PBE+D3 run on LiAsO3 [R3m] (remark: without LO-TO splitting) finished: maximum zone-center phonon frequency (no LO-TO splitting) = 807 cm-1
r²SCAN run on LaYH6O6 [P-6], ε_biax = +1.2% in the (0001) plane finished: electron effective mass = 0.60 m0
GLLB-SC run on Sb2Se2Te, 2D form finished: electron effective mass = 0.14 m0
MACE-MPA-0 (machine-learned potential) run on tetrataenite (NiFe), under 1.5 GPa finished: volume = 11.3 Å³ per atom; vs lab value: NiFe (P4/mmm) at ambient pressure: volume = 11.49 Å³/atom (diffraction)
GGA-PBEsol run on TaNbV2O10 [Pm] finished: K0 = 143 GPa
GGA-PBE run on BiSbI6, 2D form, uniaxially strained by +2% along a shortest lattice vector finished: E_strain = 0.725 meV per atom, 2D uniaxial stress σ (positive in tension) = 0.190 N/m
GGA-PBEsol run on La2RuAlO6 [I4/m] finished: volume = 11.5 Å³ per atom
GGA-PBEsol run on ScTaO4 [Cmmm], same cell size and shape as AlTaO4 (remark: doubtful) finished: electron effective mass = 0.68 m0